DFT results

r²SCAN predicts that MgSb2VO6 (R3) has a total magnetic moment per atom of 0.10 μ_B/atom.

optB88-vdW gives cubic Sr2HfSnO6 (#225) (at 4 GPa) a reciprocal of the direction-averaged inverse hole effective mass of 1.204 m₀.

mBJ gives monoclinic Mg4ZnCdO6 (#6) (+1% biaxial strain in the (001) plane) a calculated minimum direct band gap of 4.259 eV.

GGA-PBEsol predicts that HfTiSi4 (F222) has an average DOS within approximately ±0.2 eV of the Fermi level of 0.340 states/eV per atom.

PBE+D3(BJ) gives monoclinic AlCl3 (#12) (-0.75% biaxial strain in the (001) plane) a static k value of 5.6.

GGA-PBEsol predicts that MnFeC2O6 (R-3) has a lattice constant a of 4.699 Å, a cell parameter along the c axis of 15.17 Å, a density ρ of 3.962 g/cm³ and an average nearest-neighbor distance of 1.460 Å.

GGA-PBE predicts that cubic Ba2CoMoO6 (#225) (remark: not the ground state) has an average DOS within approximately ±0.2 eV of the Fermi level of 0.466 states/eV per atom, an electron spin polarization in an energy window around EF of -99.96 % and a maximum spin magnetic moment on a single atom of 2.545 μ_B. Experimentally, Ba2CoMoO6 (Fm-3m) has an ordered moment of 2 μB (for Co, 4 K, neutron diffraction).

GGA-PBEsol predicts that MnSe (R-3m) has a lattice constant a of 3.751 Å, a cell parameter along the c axis of 9.151 Å, a density ρ of 5.982 g/cm³ and an average nearest-neighbor distance of 2.649 Å. In experiments on MnSe (Fm-3m), the density is 5.45 g/cm³.

vdW-DF-cx+U predicts that orthorhombic ordered Mg0.5Zn0.5O (#65) (+1.6% biaxial strain in the (001) plane, other dimensions held) has a calculated band gap of 2.35 eV. Experimentally, Mg0.5Zn0.5O (alloy, P63mc) has a band gap of 4.5 eV (film).

PET-OMat-S (machine-learned potential) gives trigonal IrNi7Si4 (#164) (remark: without LO-TO splitting) a highest Γ-point phonon frequency of 395 cm^-1.

WC gives monoclinic TiPtNi2Si4 (#6) (at 10 GPa) a calculated band gap of 0.00 eV.

MACE-MPA-0 (machine-learned potential) predicts that cubic CaTaO3 (#221) has a lowest zone-centre optic mode frequency (negative when imaginary) of -125.2 cm^-1.

HSE06@PBE predicts that monoclinic ordered In0.25Ga0.75Se (#8) (-1.6% biaxial strain in the (100) plane) has a calculated minimum direct band gap of 1.819 eV.

PBE+D3(BJ) predicts that trigonal GaAlAsSb (#156) has a lowest zone-centre optic mode frequency (negative when imaginary) of 47.35 cm^-1.

MACE-MPA-0 (machine-learned potential) gives cubic ordered Na0.75Li0.25I (#215) a lowest zone-centre optic mode frequency (negative when imaginary) of 32.13 cm^-1.

revPBE+D3(BJ) gives LiBSe2 (P3m1) (+1.5% biaxial strain in the (0001) plane) a lowest zone-centre optic mode frequency (negative when imaginary) of 44.80 cm^-1.

GFN1-xTB (tight binding) predicts that orthorhombic NbW2MoSe8 (#25) (+1% uniaxial strain along [001]) has an energy difference ΔE with respect to the unstrained lattice of 0.799 meV atom⁻¹ and a σ (uniaxial, tension positive) of 1.347 GPa.

GGA-PBEsol gives tetragonal Cd7Ge (#123) a compression modulus of 62 GPa.

BLYP gives L12 Pd3Fe a total magnetic moment per atom of 1.08 μ_B/atom. Measurements on it find a saturation moment per atom of 1.1 μB (Cu3Au type, polycrystal, atomically ordered, extrapolated to 0 K, magnetisation).

PW91 gives ZrNbMn (Imma) (+1.6% uniaxial strain along [001], other dimensions held) a total magnetic moment per atom of 0.11 μ_B/atom.

MS2 predicts that tetragonal YC2 (#139) (remark: doubtful: it includes the strain energy of another functional's geometry) has an enthalpy of formation of 1.59 eV per atom. Experimentally, YC2 (tetragonal, I4/mmm) has a formation enthalpy of -113 kJ/mol (298 K).

PET-OMAD-S (machine-learned potential) predicts that triclinic La3GeI5 (#2) has a cell volume per atom of 38.8 A^3/atom.

MACE-MPA-0 (machine-learned potential) gives Hf2GeSiO8 (I-4m2) a cell volume per atom of 11.4 A^3/atom.

GGA-PBE predicts that trigonal Mo2SSe2Te (#156) (P3m1 order with 23% unlike pairs) (remark: doubtful: it includes the strain energy of another functional's geometry) has an energy difference ΔE with respect to the P3m1 arrangement having 31% dissimilar-atom pairs of -6.966 meV atom⁻¹.

HSE06@PBE predicts that rhombohedral CaMgF2I2 (#166) (on the lattice of CaCdF2I2) has a calculated minimum direct band gap of 4.565 eV.

GGA-PBEsol predicts that trigonal GaAl2PAs2 (#156) (at 3 GPa) (remark: without LO-TO splitting) has a highest Γ-point phonon frequency of 431 cm^-1.

PET-OMat-S (machine-learned potential) predicts that cubic In2Cu (#225) (+0.8% uniaxial strain along [001]) has a lowest zone-centre optic mode frequency (negative when imaginary) of 107.4 cm^-1.

DFT-LDA gives rhombohedral PbCdTe2 (#166) (+1.5% biaxial strain in the (0001) plane) a cell volume per atom of 29.9 A^3/atom.

GGA-PBEsol predicts that rhombohedral Nb2CN (#166) (-1% biaxial strain in the (10-10) plane) has a cell parameter along the c axis of 15.18 Å, a density ρ of 8.227 g/cm³, an average nearest-neighbor distance of 2.176 Å, a distance from carbon to the closest atom in its first coordination shell of 2.152 Å, a longest C bond length in the first coordination shell of 2.163 Å and an εzz (z normal to the (10-10) plane) of 0.731 %.

PBE+U predicts that monoclinic Mn2Ti2O7 (#12) has a total magnetic moment per atom of 0.00 μ_B/atom.

SevenNet-l3i5 (machine-learned potential) gives trigonal Eu3STe2 (#164) a single-crystal elastic constant C44 of 28.14 GPa, a Poisson's ratio from the Hill-averaged bulk and shear moduli of 0.217, a longitudinal acoustic velocity (polycrystalline average) of 3.020 km s⁻¹, a polycrystalline shear wave velocity of 1.815 km s⁻¹ and a θD from elastic constants of 187.9 K.

GGA-PBE gives monoclinic TiVO4 (#8) (+2.4% biaxial strain in the (010) plane) a maximum spin magnetic moment on a single atom of 0.736 μ_B, an energy difference ΔE with respect to the unstrained lattice of 11.84 meV atom⁻¹ and an average in-plane stress (σxx + σyy)/2 (tensile > 0) of 6.341 GPa.